First-principles data

With HSE06@PBE, we obtain for Cs<sub>3</sub>RbBr<sub>4</sub> (space group Im-3m) a computed band gap of 5.46 eV.
Experimentally, unstrained SnS (α, herzenbergite) has a band gap of 1.1 eV (bulk). With hybrid DFT (HSE06), we obtain for beta-SnS (-2% equibiaxial strain in (010)) a computed band gap of 0.29 eV.
With hybrid DFT (HSE06), we obtain for Al<sub>8</sub>C<sub>2</sub>S<sub>7</sub>O (space group Cm) (+1.5% equibiaxial strain in (010)) a computed band gap of 3.04 eV.
With BEEF-vdW, we obtain for HfTa<sub>2</sub>NbC<sub>3</sub> (space group R3m) a computed band gap of 0.00 eV.
With DFT-PBEsol, we obtain for V<sub>5</sub>Mn<sub>4</sub>Cu (space group P4/mmm) (cell parameters taken from Ti<sub>5</sub>Mn<sub>4</sub>Cu) a computed band gap of 0.00 eV.
Calculations on C<sub>52</sub>H<sub>46</sub>O<sub>4</sub> (space group P-1) with DFT (LDA) yield a computed band gap of 1.91 eV.
With AM05, we obtain for MnGaNO (space group Pca2<sub>1</sub>) (remark: not the ground state; doubtful: the gap is so narrow that the bands may be crossed or inverted) a computed band gap of 0.11 eV.
With HSE06+D3, we obtain for Zr<sub>2</sub>Sn<sub>2</sub>S<sub>5</sub>Se<sub>3</sub> (space group P3m1) (external pressure of 2 GPa) a computed band gap of 1.18 eV.
Calculations on ZnHg<sub>2</sub>Te<sub>3</sub> (space group Cmc2<sub>1</sub>) (cell parameters taken from CdHg<sub>2</sub>Te<sub>3</sub>) with DFT-PBEsol yield a computed band gap of 0.00 eV.
With DFT (r2SCAN), we obtain for Ag<sub>4</sub>In<sub>3</sub>SbO<sub>4</sub>S<sub>4</sub> (space group I4mm) a computed band gap of 0.00 eV.
Calculations on CH<sub>7</sub>Ga<sub>3</sub>O (space group P-1) (-3.6% equibiaxial strain in (010), other strain components zero) with r²SCAN0 yield a computed band gap of 4.39 eV.
With hybrid DFT (HSE06), we obtain for Ga2AlB2N5 (space group R3m) a computed band gap of 4.03 eV.
In experiments on unstrained V3Sn (Pm-3n), the band gap is 0 eV (a metal, no gap). With DFT-PBEsol, we obtain for D019 V<sub>3</sub>Sn (-1.5% equibiaxial strain in (0001)) a computed band gap of 0.00 eV.
With HSE06+D3(BJ), we obtain for Au<sub>2</sub>AlGaSe<sub>4</sub> (space group I222) (cell parameters taken from Au<sub>2</sub>AlGaS<sub>4</sub>) a computed band gap of 1.06 eV.
When unstrained Ga2Se3 (β, Cc) is measured, the band gap is 1.98 eV (300 K, indirect, optical absorption). With hybrid DFT (HSE06), we obtain for beta-Ga2Se3 (space group Cc) (+2% uniaxial strain along [001], other dimensions held) a computed band gap of 2.09 eV.
Calculations on LaAlTeSe (space group Pm) with DFT (r2SCAN) yield a computed band gap of 0.56 eV.
Calculations on Sn<sub>4</sub>S<sub>3</sub>Te (space group Cmmm) (external pressure of 4 GPa) with hybrid DFT (HSE06) yield a computed band gap of 0.00 eV.
Calculations on NbNi3Si2 (space group C2/m) with HISS yield a computed band gap of 0.00 eV.
With HSEsol, we obtain for RbInBiH (space group P3m1) a computed band gap of 0.48 eV.
With DFT (LDA), we obtain for Pb<sub>3</sub>CdSeTe<sub>3</sub> (space group Cm) (external pressure of 4 GPa) a computed band gap of 0.24 eV.
In experiments on AgGaS2 (I-42d), the band gap is 2.7 eV. With r²SCANh, we obtain for tetragonal AgGaS<sub>2</sub> a computed band gap of 2.19 eV.
In experiments on Ba2ZnTeO6 (R-3m), the band gap is 3.52 eV (12-layer polytype, powder, UV-visible absorption). With TASK, we obtain for Ba2ZnTeO6 (space group R-3m) a computed band gap of 3.61 eV.
With optB86b-vdW, we obtain for TaRh<sub>2</sub>Al<sub>5</sub> (space group I4/mmm) (external pressure of 6 GPa) a computed band gap of 0.00 eV.
Calculations on CoFe<sub>7</sub> (space group Fm-3m) with r²SCAN+rVV10 yield a computed band gap of 0.00 eV.
With DFT (LDA), we obtain for GeC (space group P3m1) (external pressure of 4 GPa) a computed band gap of 2.12 eV.
Calculations on Ti<sub>3</sub>MoCo<sub>2</sub>Si<sub>3</sub> (space group Amm2) (-1% equibiaxial strain in (001)) with hybrid DFT (HSE06) yield a computed band gap of 0.00 eV.
Calculations on Zr4N3 (space group R3m) (+1.6% biaxial strain in the (0001) plane) with DFT (LDA) yield a computed band gap of 0.00 eV.
With HSE06@PBE, we obtain for TaNbN<sub>2</sub> (space group Imm2) (-3% equibiaxial strain in (001)) (remark: doubtful: the step to a band edge, which was taken from another method's bands, may not hold here) a computed band gap of 0.74 eV.
As measured, unstrained SiC (α, P63mc) has a band gap of 2.99 eV (300 K, indirect). With r²SCAN+D3(BJ), we obtain for 87R-SiC (space group R3m) (-1.5% [1-100] uniaxial strain) a computed band gap of 2.15 eV.
With DFT (r2SCAN), we obtain for Pd2CuAl (space group Fm-3m) a computed band gap of 0.00 eV.
Calculations on NiN<sub>4</sub>H<sub>6</sub>O<sub>4</sub> (space group C2/m) (external pressure of 4 GPa) with rev-vdW-DF2 yield a computed band gap of 1.31 eV.
With DFT-PBEsol, we obtain for TiSiC<sub>2</sub> (space group P6<sub>3</sub>mc) ([0001]–[11-20] shear strain: +2.4%) a computed band gap of 0.99 eV.